{"formula": "In4N3P", "sg": "Cm", "case": "+1.6% (001) biaxial strain", "xc": "r²SCAN", "lattice constant a [Å]": 12.20, "lattice constant b [Å]": 7.506, "lattice constant c [Å]": 8.788, "density [g/cm³]": 6.087, "mean distance to the nearest neighbour [Å]": 2.231, "shortest distance from P to its first shell of neighbours [Å]": 2.447}
{"formula": "Sc2GeO5", "sg": "C2/c", "case": "uniaxial strain ε = +1% along [010]", "xc": "r²SCAN", "lattice constant a [Å]": 10.88, "lattice constant b [Å]": 10.60, "lattice constant c [Å]": 10.62, "density [g/cm³]": 3.952, "mean distance to the nearest neighbour [Å]": 1.867, "shortest distance from Sc to its first shell of neighbours [Å]": 2.043}
{"formula": "UCd2O5", "sg": "C2/c", "case": "+1% biaxial strain in the (001) plane", "xc": "r²SCAN", "lattice constant a [Å]": 11.76, "lattice constant c [Å]": 7.978, "density [g/cm³]": 7.666, "mean distance to the nearest neighbour [Å]": 2.085, "shortest distance from Cd to its first shell of neighbours [Å]": 2.174, "strain normal to the (001) plane [%]": -1.598}
{"formula": "In4B3P7", "sg": "Imm2", "case": "at 6 GPa", "xc": "r²SCAN", "lattice constant a [Å]": 3.577, "lattice constant b [Å]": 25.21, "lattice constant c [Å]": 5.480, "density [g/cm³]": 4.761, "mean distance to the nearest neighbour [Å]": 2.133, "shortest distance from P to its first shell of neighbours [Å]": 1.959}
{"formula": "Cs2Hg2Te3", "sg": "C2/m", "xc": "HSE06", "lattice constant a [Å]": 16.09, "lattice constant b [Å]": 4.776, "lattice constant c [Å]": 9.832, "density [g/cm³]": 5.730, "mean distance to the nearest neighbour [Å]": 3.088, "β of the conventional cell [°]": 126.4}
{"formula": "Ta4Mo3", "sg": "C2/m", "xc": "r²SCAN", "lattice constant a [Å]": 10.34, "lattice constant b [Å]": 3.225, "lattice constant c [Å]": 7.167, "density [g/cm³]": 14.19, "mean distance to the nearest neighbour [Å]": 2.752, "β of the conventional cell [°]": 97.58}
{"formula": "Au8InSn2", "sg": "C2/m", "case": "-0.75% (001) biaxial strain", "xc": "GGA-PBEsol", "lattice constant a [Å]": 15.13, "lattice constant b [Å]": 4.104, "lattice constant c [Å]": 6.769, "density [g/cm³]": 15.70, "mean distance to the nearest neighbour [Å]": 2.881, "shortest distance from Au to its first shell of neighbours [Å]": 2.855}
{"formula": "ordered Hf0.5Ti0.5Rh3", "sg": "P4/mmm", "xc": "r²SCAN", "lattice constant a [Å]": 5.485, "lattice constant c [Å]": 3.853, "density [g/cm³]": 12.09, "mean distance to the nearest neighbour [Å]": 2.702, "shortest distance from Hf to its first shell of neighbours [Å]": 2.742, "longest distance from Hf to its first shell of neighbours [Å]": 2.766}
{"formula": "VCrB2", "sg": "Amm2", "xc": "r²SCAN", "lattice constant a [Å]": 2.927, "lattice constant b [Å]": 2.974, "lattice constant c [Å]": 7.895, "density [g/cm³]": 6.019, "mean distance to the nearest neighbour [Å]": 1.981, "shortest distance from Cr to its first shell of neighbours [Å]": 2.185}
{"formula": "BaSr2Hg4", "sg": "Immm", "case": "-1.5% biaxial strain in the (001) plane", "xc": "r²SCAN", "lattice constant a [Å]": 4.247, "lattice constant b [Å]": 4.956, "lattice constant c [Å]": 21.63, "density [g/cm³]": 8.132, "mean distance to the nearest neighbour [Å]": 3.178, "shortest distance from Ba to its first shell of neighbours [Å]": 3.582}
{"formula": "PbMoF6", "sg": "P312", "case": "uniaxial strain ε = +3% along [0001]", "xc": "HSE06", "lattice constant a [Å]": 5.409, "lattice constant c [Å]": 5.553, "density [g/cm³]": 4.923, "mean distance to the nearest neighbour [Å]": 2.026, "shortest distance from F to its first shell of neighbours [Å]": 1.960, "longest distance from F to its first shell of neighbours [Å]": 1.960}
{"formula": "MgNa2SnSe4", "sg": "I-4", "xc": "GGA-PBEsol", "lattice constant a [Å]": 6.894, "lattice constant c [Å]": 9.648, "density [g/cm³]": 3.656, "mean distance to the nearest neighbour [Å]": 2.634}
{"formula": "2H-NbSe2", "case": "uniaxial strain ε = -1% along [11-20]", "xc": "r2SCAN+D3(BJ)", "lattice constant a [Å]": 3.459, "lattice constant c [Å]": 12.92, "density [g/cm³]": 6.264, "mean distance to the nearest neighbour [Å]": 2.593, "shortest distance from Se to its first shell of neighbours [Å]": 2.593, "longest distance from Se to its first shell of neighbours [Å]": 2.601, "experiment": "unstrained NbSe2 (P63/mmc): a = 3.445 Å (powder X-ray diffraction), density 6.25 g/cm³"}
{"formula": "NaInHfF6", "sg": "P312", "xc": "HSE06", "lattice constant a [Å]": 5.888, "lattice constant c [Å]": 5.737, "density [g/cm³]": 4.147, "mean distance to the nearest neighbour [Å]": 2.126, "shortest distance from In to its first shell of neighbours [Å]": 2.839, "longest distance from In to its first shell of neighbours [Å]": 2.839}
{"formula": "VFe2Al", "sg": "P4/mmm", "xc": "r²SCAN", "lattice constant a [Å]": 2.839, "lattice constant c [Å]": 5.662, "density [g/cm³]": 6.900, "mean distance to the nearest neighbour [Å]": 2.438}
{"formula": "kyanite (Al2SiO5)", "sg": "P-1", "case": "-1.2% biaxial strain in the (100) plane", "xc": "r²SCAN", "lattice constant a [Å]": 5.596, "lattice constant b [Å]": 7.037, "lattice constant c [Å]": 7.756, "density [g/cm³]": 3.737, "mean distance to the nearest neighbour [Å]": 1.709, "shortest distance from Al to its first shell of neighbours [Å]": 1.804, "experiment": "Al2SiO5 (P-1): a = 7.126, b = 7.852, c = 5.572 Å (single crystal, single-crystal X-ray diffraction, on the paper's own axes); unstrained Al2SiO5 (kyanite, P-1): density 3.6 g/cm³ (specific gravity)"}
{"formula": "CO2", "sg": "Pbcn", "xc": "HSE06+D3", "remark": "doubtful: two programs disagree under rVV10", "lattice constant a [Å]": 4.857, "lattice constant b [Å]": 6.420}
{"formula": "Ba4RhP", "sg": "C2/m", "case": "-0.8% (001) biaxial strain", "xc": "r²SCAN", "lattice constant a [Å]": 15.94, "lattice constant b [Å]": 4.546, "lattice constant c [Å]": 7.999, "density [g/cm³]": 3.957, "mean distance to the nearest neighbour [Å]": 3.080, "shortest distance from P to its first shell of neighbours [Å]": 3.142}
{"formula": "ZnLuAlTe4", "sg": "I-4", "xc": "GGA-PBEsol", "lattice constant a [Å]": 6.388, "lattice constant c [Å]": 11.41, "density [g/cm³]": 5.547, "mean distance to the nearest neighbour [Å]": 2.667}
{"formula": "SnTe", "sg": "Pnma", "xc": "r2SCAN+rVV10", "lattice constant a [Å]": 12.26, "lattice constant b [Å]": 4.426, "lattice constant c [Å]": 4.776, "density [g/cm³]": 6.315, "mean distance to the nearest neighbour [Å]": 2.952, "shortest distance from Te to its first shell of neighbours [Å]": 2.952, "experiment": "SnTe (Fm-3m): density 6.478 g/cm³"}
{"formula": "FeCo3Si2", "sg": "C2/m", "case": "P = 5 GPa", "xc": "GGA-PBEsol", "lattice constant a [Å]": 6.649, "lattice constant b [Å]": 3.839, "lattice constant c [Å]": 4.848, "density [g/cm³]": 7.752, "mean distance to the nearest neighbour [Å]": 2.306, "shortest distance from Co to its first shell of neighbours [Å]": 2.247}
{"formula": "TiSe2", "sg": "P6_3mc", "case": "-2% (0001) biaxial strain", "xc": "r2SCAN+D3(BJ)", "lattice constant a [Å]": 3.465, "lattice constant c [Å]": 12.43, "density [g/cm³]": 5.288, "mean distance to the nearest neighbour [Å]": 2.531, "shortest distance from Se to its first shell of neighbours [Å]": 2.530, "longest distance from Se to its first shell of neighbours [Å]": 2.535, "experiment": "unstrained TiSe2 (hexagonal, P-3m1): density 5.26 g/cm³"}
{"formula": "Nb2InO6", "sg": "C2/m", "xc": "r²SCAN", "lattice constant a [Å]": 10.03, "lattice constant b [Å]": 3.809, "lattice constant c [Å]": 7.116, "density [g/cm³]": 5.411, "mean distance to the nearest neighbour [Å]": 1.931, "β of the conventional cell [°]": 116.4}
{"formula": "Sc2ZrNiCu2Ga3", "sg": "Amm2", "xc": "r²SCAN", "lattice constant a [Å]": 3.470, "lattice constant b [Å]": 12.00, "lattice constant c [Å]": 6.866, "density [g/cm³]": 6.693, "mean distance to the nearest neighbour [Å]": 2.589}